Simulation summary

r2SCAN predicts that D019 Fe3Ga (uud state) (remark: doubtful) has an energy relative to the parallel start of 346.9 meV per Fe atom. HSE06@PBE predicts that ordered MgSi0.5Ge0.5O3 [P1, no. 1] (+1.5% [001] uniaxial strain) has a calculated smallest direct gap of 2.595 eV. HSEsol predicts that TiPt2S3Se3 [P3m1] (+1.6% biaxial strain in the (0001) plane) has a calculated smallest direct gap of 0.811 eV. HSE06 gives ordered Ba0.5Ca0.5Mg2As2 [Cmme, no. 67] a calculated band gap of 0.99 eV. SevenNet-l3i5 (machine-learned potential) gives Sr3WO6 [C2/m, no. 12] (+2% biaxial strain in (010), no Poisson relaxation) an energy relative to the unstrained cell of 9.012 meV/atom and a mean in-plane stress, positive in tension of 4.420 GPa. LDA gives ordered NaSbSe0.5S1.5 [R-3m, no. 166] (remark: doubtful: it includes the strain energy of another functional's geometry) an energy relative to the Pm order of -22.08 meV/atom. HSE12s gives C6H12N3OP [R3m] (at 8 GPa) a calculated band gap of 5.70 eV. vdW-DF-C09 gives Mn2Ga2S5 [P-3m1, no. 164] (FM) a calculated band gap of 0.00 eV. In the lab, Mn2Ga2S5 (P-3m1) shows a band gap of 1.58 eV (powder, diffuse reflectance).